Calculated properties

Co₃Li₄OF₈ (space group Cm), +1% equibiaxial strain in (100) by WC → magnetic moment 0.56 μB per atom
LaAl (space group Pm-3m) by PET-OMat-S (machine-learned potential) → bulk modulus 50 GPa
GaFeO₃ (space group R32) by PBE (remark: not the ground state) → largest spin moment on one atom 4.000 μB; vs experiment: GaFeO3 (Pna21): ordered moment = 4.5 μB (for Fe, Fe2 site)
ordered Sc₀.₅Ga₀.₅N (space group P3m1) by PBE → lattice constant a 3.391 Å, lattice constant c 5.313 Å, density 4.478 g/cm³, mean distance to the nearest neighbour 2.007 Å, shortest distance from N to its first shell of neighbours 1.966 Å, longest distance from N to its first shell of neighbours 2.153 Å
Ni₇Ge₂Si₂ (space group P3m1) by SevenNet-l3i5 (machine-learned potential) → bulk modulus 179 GPa
wurtzite HgTe (space group P6₃mc), +1.2% equibiaxial strain in (11-20) by PBE → lowest optical phonon at the zone centre (negative if imaginary) 20.02 cm⁻¹
AlY₆N₇ (space group C2/m) by SevenNet-l3i5 (machine-learned potential) → formation energy -1.52 eV per atom
BiCuPd₂ (space group P-6m2) by PET-MAD-S 1.6 (machine-learned potential) → lowest optical phonon at the zone centre (negative if imaginary) 111.5 cm⁻¹
Ge₄SSe₂Te (space group Pm), Pm-ordered, unlike-pair fraction 22% by PBE → calculated band gap 0.70 eV
MgCdSTe (space group R3m), +2% equibiaxial strain in (10-10) by PBE (remark: without LO-TO splitting) → highest zone-center phonon 254 cm⁻¹
AlB₃N₄ (space group Imm2), at a pressure of 1 GPa by PBE+D3(BJ) → lattice constant a 2.636 Å, lattice constant b 12.37 Å, lattice constant c 4.707 Å, density 2.498 g/cm³, mean distance to the nearest neighbour 1.498 Å, shortest distance from Al to its first shell of neighbours 1.662 Å
AlIn₂P₂Sb (space group Imm2), uniaxial [001] strain of -1% by PBE0@PBE → calculated smallest direct gap 1.638 eV